Crystal  Symmetry  System  Theory  Remark  Result  measured
WMoN₂  Pnnm  -  PBEsol  -  density of states within about 0.2 eV of the Fermi energy 0.441 states/eV per atom  -
MgZnO2  R3m  (11-20) surface, 4.9 Å film  PBE  -  ⟨dNN⟩ 1.912 angstrom; distance between the top and bottom atomic planes of the slab 3.318 angstrom; shortest interatomic distance 1.869 angstrom  -
fluorite CaF₂  -  -  LDA  -  volume 12.6 Å3/atom  volume = 13.58 Å³/atom (diffraction)
ilmenite-type MgMnO₃  -  neutral Mn-site vacancy, 40 atoms per supercell  PBEsol  -  M_tot per cell 0.950 μ_B; largest single-site spin moment (m_max) 2.642 μ_B  -
fluorite-type PtAl₂  Fm3̄m  (110) surface plane, 8.3 Å thick  optB86b-vdW  -  work function φ 4.60 eV  -
Cd₂HfSiO₆  Cm  -  PBEsol  doubtful  harmonic average of the effective mass of holes over crystal directions 2.124 m₀  -
CoFe  -  (110) film, about 10 Å thick, with Ti for the outermost Fe  r2SCAN  doubtful  density of states within about 0.2 eV of the Fermi energy 0.448 states/eV per atom; spin polarization near the Fermi level 9.87 %; largest single-site spin moment (m_max) 3.115 μ_B  -
SnSi₂  P3m1  neutral Sn-site vacancy (site 2 of 4), 36 atoms per supercell  r2SCAN  -  mean outward NN displacement Δr around the defect -0.671 angstrom; maximum displacement of a host atom from its unrelaxed position 0.761 angstrom  -
TlBiTe₂  R3̄m  (101̄0) surface plane, 4.0 Å thick  RPBE  -  work function φ 4.65 eV  -
CdHg2Zn2Te5  Cm  (010) surface, 8.8 Å film  LDA  -  calculated band-gap energy 1.12 eV  -
In₂PAs  R3m  (112̄0) surface plane, 4.3 Å thick  PBE+D3(BJ)  -  calculated band-gap energy 1.70 eV  -
TiGeSb  P4/nmm  -  SevenNet-0 (machine-learned potential)  -  volume 19.1 Å3/atom  volume = 18.76 Å³/atom (295 K, diffraction)
beta-SbO₂  -  -  PBEsol  -  shortest interatomic distance 1.989 angstrom  -
AlAs  -  (110) surface plane, 10.1 Å thick  PBE+D3(BJ)  -  EA 4.56 eV  AlAs (zincblende, F-43m): electron affinity = 3.5 eV (298 K)
Ag  -  (111) surface plane, 9.6 Å thick  PBE+D3(BJ)  -  surface energy 1.32 J m⁻²  Ag (Fm-3m): mean surface energy = 1.13 J/m²
LaFeNi₄  P6̄m2  Co incorporated on the Ni sublattice (6-fold site), doped with 4.17% cobalt  PBEsol  -  unit-cell edge length a 4.954 angstrom; lattice parameter c 3.919 angstrom; avg. dopant–NN distance (6 neighbors) 2.423 angstrom; change in cell volume per atom -0.035 %  -
γ-Li₃BN₂  -  Si incorporated on the N sublattice, 1/8 substitution  PBE  doubtful  M_tot per cell 0.500 μ_B; largest single-site spin moment (m_max) 0.099 μ_B  -
Mg₂SiSe₆S  R3  atomically thin sheet, number of layers: 1  PBE+D3(BJ)  doubtful  valence band maximum below the vacuum level 5.67 eV  -
MoSi2-type FeAl₂  -  -  LDA  -  formation energy per atom -0.39 eV per atom  FeAl2 (P-1): formation enthalpy = -81.46 kJ/mol (298 K)
InGaZnO₄  R3m  (112̄0) surface plane, 5.0 Å thick  vdW-DF2  -  valence band maximum below the vacuum level 6.09 eV  -
TiSiN₂O  Cm  -  PBE  -  electron band mass 1.79 m₀  -
BP  P6₃/mmc  atomically thin sheet, 3-layer slab  LDA  doubtful: the gap is so narrow that the bands may be crossed or inverted  calculated band-gap energy 0.10 eV  bulk BP (zinc blende, F-43m): band gap = 2.0 eV
CSi₅  C2/m  -  PBE  -  crystal density 2.448 g cm⁻³; ⟨dNN⟩ 2.116 angstrom; unit-cell edge length a 15.70 angstrom; b 3.722 angstrom; lattice parameter c 7.298 angstrom; angle between the a and c axes of the conventional cell 104.0 deg  -
Al3BN4  Cmc21  -  LDA  -  calculated largest eigenvalue gap in the neighborhood of the Fermi level 3.799 eV; calculated E_gap (HOMO-LUMO) 3.799 eV  -
B1 YN  -  (001) surface plane, 12.3 Å thick  LDA  -  valence band maximum below the vacuum level 3.56 eV  -
W₃Te₂S₄  -  atomically thin sheet  PBEsol+SOC  -  calculated band-gap energy 1.26 eV  -
antifluorite Mg₂Ge  -  -  HSEsol  -  calculated band-gap energy 0.49 eV  band gap = 0.54 eV (polycrystal)
rock salt ZrN  Fm3̄m  (001) surface plane, 6.9 Å thick  PBE  -  density of states within about 0.2 eV of the Fermi energy 0.330 states/eV per atom  -
ScInN₂  P4/mmm  (110) surface plane, 9.1 Å thick  rev-vdW-DF2  -  EA 4.02 eV  -
EuCd₂As₂  P3̄m1  (0001) surface plane, 7.3 Å thick  PBE  -  magnetic moment 1.39 μ_B/atom  -
Co₄CuAg₃  P6̄m2  -  LDA  -  density of states within about 0.4 eV of the Fermi energy 1.160 states/eV per atom; spin polarization near the Fermi level -70.59 %; largest single-site spin moment (m_max) 1.621 μ_B; mixing enthalpy with respect to P6̄m2 CoAg and P6̄m2 CoCu 21.58 meV per atom  -
BaCd2Sb2  -  (10-11) film, about 7 Å thick (on the ordered crystal's own axes), with Sr for the outermost Ba  AM05  -  EA 3.39 eV  -